First-principles data

Task: estimate the MEAM (force field) result for TiNi5 (space group Cmmm) (-3% uniaxial strain along [001]).
Answer: volume 11.5 Å³/atom

Q: What does DFT (r2SCAN) give for InTi$_2$ (space group #63)?
A: The volume is 18.4 Å³/atom.

Q: What does PET-OMAD-S (machine-learned potential) give for ordered Hf$_{0.5}$Ti$_{0.5}$C (space group #59)?
A: The volume is 11.1 Å³/atom.

Task: estimate the DFT-PBEsol result for PdAu (space group R-3m) (remark: doubtful: two programs disagree under PBEsol).
Answer: volume 15.8 Å³/atom

Q: What does PET-OMat-S+D3(BJ) (machine-learned potential) give for ordered InP$_{0.2}$As$_{0.6}$Sb$_{0.2}$ (space group #160)?
A: The volume is 29.2 Å³/atom.

Q: What does PET-OMAD-S (machine-learned potential) give for Al2SbBi (space group P-4m2)?
A: The volume is 30.5 Å³/atom.

Q: What does r2SCAN+D3(BJ) give for ordered Sr$_{0.5}$Ca$_{0.5}$I$_{0.25}$Br$_{1.75}$ (space group #8)?
A: The volume is 36.1 Å³/atom.

Q: What does hybrid DFT (HSE06) give for KBaBiWO6 (space group F-43m)?
A: The volume is 15.3 Å³/atom.

Q: What does r2SCAN+D3(BJ)-ATM give for ordered BaCaSi$_{0.5}$Ge$_{0.5}$S$_4$ (space group #6)?
A: The volume is 24.8 Å³/atom.

Task: estimate the DFT (LDA) result for ordered Pt$_3$Si$_{0.5}$Ge$_{1.5}$ (space group #12).
Answer: volume 15.5 Å³/atom

Q: What does DFT-PBEsol give for NiIrMo$_2$ (space group #47)?
A: The volume is 13.7 Å³/atom.

Task: estimate the DFT (LDA) result for HfPtSi (space group Pnma).
Answer: volume 15.5 Å³/atom
In experiments on it, the volume is 15.91 Å³/atom (diffraction).

Q: What does optB88-vdW give for A15 SnMo$_3$ (space group #223)?
A: The volume is 17.0 Å³/atom.

Task: estimate the DFT-PBEsol result for ZnSiAs$_2$ (space group #160) (under an applied pressure of 1.5 GPa).
Answer: volume 21.1 Å³/atom

Task: estimate the PET-OMat-S+D3(BJ) (machine-learned potential) result for Ag2HgGeTe4 (space group I-42m).
Answer: volume 31.7 Å³/atom

Q: What does SevenNet-0 (machine-learned potential) give for Ir$_3$RuSr$_8$ (space group #221) (uniaxial strain ∥ [111]: +2%)?
A: The volume is 32.9 Å³/atom.

Task: estimate the DFT (r2SCAN) result for ordered Sc$_{0.4}$In$_{0.2}$Al$_{0.4}$N (space group #166).
Answer: volume 10.4 Å³/atom

Task: estimate the mBEEF result for alpha-quartz SiO2 (space group P3221) (at 12 GPa).
Answer: volume 10.7 Å³/atom
Measurements on SiO2 (P3221) at ambient pressure find a volume of 12.58 Å³/atom (298 K, diffraction).

Q: What does HSE12s give for AlInZnZr (space group #47)?
A: The volume is 18.5 Å³/atom.

Q: What does r2SCAN+rVV10 give for Nb$_2$AlB$_6$ (space group #191)?
A: The volume is 9.0 Å³/atom.

Task: estimate the mBEEF result for TmBi2S4Br (space group P4/mmm).
Answer: volume 26.6 Å³/atom

Task: estimate the PET-OMAD-S (machine-learned potential) result for TiWSiGe (space group #25).
Answer: volume 14.9 Å³/atom

Q: What does r2SCAN+D3(BJ) give for TlGaPBi (space group #9)?
A: The volume is 28.7 Å³/atom.

Task: estimate the DFT (LDA) result for AlCuZr$_2$ (space group #47).
Answer: volume 17.1 Å³/atom